Mg₅STe₄ (Imm2) by HSE (remark: doubtful: it includes the strain energy of another functional's geometry) => E_f -1.11 eV atom⁻¹
LiInS₂ (P3m1) by GGA-PBEsol (remark: without LO-TO splitting) => maximum zone-center phonon frequency (no LO-TO splitting) 394 cm⁻¹; vs experimental value: LiInS2 (Pna21): highest zone-centre phonon 400.4 cm⁻¹ (single crystal, polarized infrared reflectivity fit)
ScInAl₂N₄ (P4̄m2) by PET-OMat-S+D3(BJ) (machine-learned potential) => min. optical phonon freq. at Γ (imag. as negative) 117.2 cm⁻¹, average lattice thermal conductivity at 300 K 61.23 W m⁻¹ K⁻¹, phonon thermal conductivity perpendicular to the c-axis at 300 K 79.30 W m⁻¹ K⁻¹, lattice contribution to the c-axis thermal conductivity at 300 K 25.10 W m⁻¹ K⁻¹, average lattice thermal conductivity of the isotopically pure crystal at 300 K 61.46 W m⁻¹ K⁻¹
GaAl₃N₄ (C2/m), (001) biaxial strain, ε = -1% by M08-SO => calculated min. direct gap 8.489 eV; vs experimental value: Al0.75Ga0.25N (alloy, wurtzite, P63mc): band gap 5.25 eV (film, 300 K, deep-UV photoluminescence)
hexagonal Sb₂Te (P3̄m1), -0.8% [11̄00] uniaxial strain by r2SCAN+D3(BJ) => strain averaged over the two transverse directions 0.294 %
Mg₂MnHgTe₄ (P3m1), lattice parameters set to Mg₂CdHgTe₄ values by HSE => maximum site-projected spin moment 4.695 Bohr magnetons
LaScPt₂ (Amm2) by HSE => K_0 102 GPa
Cs₂ZnTiTe₄ (I4̄2m) by GGA-PBEsol (remark: without LO-TO splitting) => maximum zone-center phonon frequency (no LO-TO splitting) 267 cm⁻¹
In₂PAs (R3m), (0001) biaxial strain, ε = +2% by PET-OMat-S (machine-learned potential) => volume per atom 28.8 Å3/atom
ZrAu2Al (P63/mmc) by rev-vdW-DF2 => calculated band-gap energy 0.00 eV
CdAl4As4S (R3m) by SCAN (remark: doubtful: it includes the strain energy of another functional's geometry) => E_f -0.65 eV atom⁻¹
scheelite-type HfSiO₄ (I4₁/a), (110) biaxial strain, ε = +1.2% by MACE-MPA-0 (machine-learned potential) => volume per atom 10.1 Å3/atom; vs experimental value: unstrained HfSiO4 (I41/amd): volume 10.73 Å³/atom (diffraction)
MgSc₂Pd₃ (P4/mmm) by r²SCAN => phonon resistivity ρ_ph perpendicular to c at T = 300 K 11.87 μΩ cm, phonon-limited resistivity along the c axis at 300 K 9.991 μΩ cm, electron-phonon mass enhancement parameter λ 0.292, electron mean free path λ (300 K) 9.259 nm
marcasite-type NiSe₂ by PBEsol+DMFT => largest local d moment surviving at long times in the paramagnet 0.246 Bohr magnetons, largest instantaneous d-shell moment m_inst 1.085 Bohr magnetons, mass enhancement m*/m 1.476
Ca₂TeO (P4/mmm) by GGA-PBEsol => highest phonon frequency at q = 0 for the cell used in the calculation 311.4 cm⁻¹
Sr₃PbSe₄ (P4/mmm), (001) biaxial strain, ε = -0.5% by r²SCAN => unit-cell parameter a 4.396 angstrom, cell parameter along the c axis 12.54 angstrom, D_calc 5.386 g/cm3, mean nearest-neighbor separation 3.108 angstrom, d_min(Sr–first shell) 3.108 angstrom, d_max from Sr to its first coordination shell 3.162 angstrom